Computed values

- monoclinic SrV₈O₁₈ in P2/c: r2SCAN+U bulk modulus B 55 GPa
- Dy3Se4 in I-43d: r2SCAN+rVV10 (remark: 4f moments left out) magnetization M 0.00 Bohr magnetons per atom
- orthorhombic InB₃O₆ in Ibam: HSE06 calculated minimum direct energy gap 4.65 eV, calculated band gap including spin-orbit coupling 4.23 eV, density ρ 4.37 g/cc, E_compound − E_competing phases 100 meV atom⁻¹
- hexagonal Ta₅Si₃B in P6₃/mcm: r2SCAN density ρ 12.69 g/cc, cohesive energy (E_coh) 7.34 eV/atom, DOS at E_F 0.393 per eV per atom
- V2Sb in I4/mmm, (001) surface: r2SCAN vacuum work function 4.26 eV
- tetragonal Pd₅SbSe (001) in P4/mmm: r2SCAN r2SCAN-calculated hydrogen adsorption energy ΔE_H -0.28 eV, r²SCAN adsorption energy of CO -1.005 eV, r²SCAN adsorption energy difference ΔE_H − ΔE_CO 0.73 eV
- CaRu in Pm-3m, no spin: r2SCAN ΔH_f 0.63 eV/atom
- rhombohedral BaBiO₃ in R3: r2SCAN atomic volume 18.2 Å^3/atom; vs experiment: BaBiO3 (C2/m): volume = 16.42 Å³/atom (diffraction)
- trigonal Li₁₈Ta₁₇TcO₃₆ in P3m1: r2SCAN density ρ 9.40 g/cc, E_compound − E_competing phases 61 meV atom⁻¹, cohesive energy (E_coh) 6.31 eV/atom
- rhombohedral CaMgS₂ in R-3m: r2SCAN+U, scaled to measurement r2SCAN+U-derived photon energy of Mn(II) emission 1.96 eV
- Zn8ScTi7F48 in R-3: r2SCAN0 density ρ 3.60 g/cc, E_compound − E_competing phases 37 meV atom⁻¹
- tetragonal NiTa₂O₆ in P4₂/mnm, neutral O vacancy, O-rich chemical potentials: r2SCAN+U defect formation enthalpy ΔH_f 6.43 eV
- D022 HfAl₃ (001) in I4/mmm: r2SCAN surface energy γ 1.94 J m⁻²
- TaPd5 in Cmmm, (131) surface: r2SCAN vacuum work function 4.88 eV
- orthorhombic perovskite CdSnO₃: an optimally tuned hybrid (PBE-based) SR exact-exchange weight from optimal tuning 23.2 %, mean-square spread of the Wannier orbital chosen for optimal tuning 1.01 Å²
- orthorhombic CsCuHfTe₃ in Cmcm: HSE06 calculated band gap 0.32 eV
- hexagonal SrLaNi₈B₂ (0001) in P6/mmm, spin-restricted: LDA surface energy γ 2.08 J m⁻²
- tetragonal Pd₅TlAs (001) in P4/mmm: r2SCAN (remark: on the Pd side of (001), with the saddle 0.46 eV below the gas) ΔE‡_diss from H₂S(g) (r²SCAN) 0.00 eV
- Y3SbTe2 in P-3m1: r2SCAN+rVV10 atomic volume 29.2 Å^3/atom
- cubic LiEu₄B₃N₆ in Im-3m, neutral N vacancy: r2SCAN total magnetic moment change ΔM upon vacancy formation 1 μ_B
- La3Ni3Sb4 in I-43d, (211) surface, no spin: r2SCAN surface energy γ 0.93 J m⁻²
- Ba3SrRu2O9 in C2/c, (001) surface: r2SCAN (remark: perhaps lowered by a distortion) surface energy γ 0.87 J m⁻²
- TaSe in P-6m2: r2SCAN atomic volume 17.5 Å^3/atom
- monoclinic CsBSe₃ in P2₁/c: r2SCAN+rVV10 shear modulus of elasticity 9 GPa, Young's modulus 23 GPa
- Cu2CoTeO6 in I212121: r2SCAN+U density ρ 6.19 g/cc, E_compound − E_competing phases 4 meV atom⁻¹
- orthorhombic In₃VO₇ (110) in Cmcm: the study of a molecule's splitting in DFT (r2SCAN, on a path from the gas that only a learned potential relaxed) (remark: on (110)) ΔE‡_diss from H₂O(g) (r²SCAN) 0.00 eV
- orthorhombic MgZr₂O₅ in Cmcm: r2SCAN, quasi-harmonic to first order α_V/3 at room temperature (r2SCAN) 5.9 ppm/°C, average linear thermal expansion coefficient from 300 to 1000 K calculated with r2SCAN 7.3 ppm/°C, r2SCAN Grüneisen parameter γ at room temperature 1.14, r2SCAN thermal pressure coefficient at room temperature 2.66 MPa/K, r2SCAN lattice thermal expansion coefficient (1/a)(da/dT) at room temperature 4.4 ppm/°C, r2SCAN lattice thermal expansion coefficient (1/b)(db/dT) at room temperature 4.9 ppm/°C
- monoclinic KNaMg₃O₄ (100) in Cm: r2SCAN surface energy γ 0.81 J m⁻²
- monoclinic As₂Te₃: HSE06 calculated minimum direct energy gap 0.88 eV, calculated band gap including spin-orbit coupling 0.58 eV; vs experiment: band gap = 1.0 eV (298 K), band gap = 1.0 eV (monoclinic, 0 K)
- monoclinic Mg₂ZnS₃ in Cc: r2SCAN percentage of total facet area from the dominant form in the equilibrium morphology 32 %, particle sphericity from the Wulff construction 0.90
- rhombohedral NaLuTe₂ in R-3m: HSE06 magnetization M 0.00 Bohr magnetons per atom
- orthorhombic TiSnO₄ (110) in Cmmm: r2SCAN surface energy γ 1.22 J m⁻²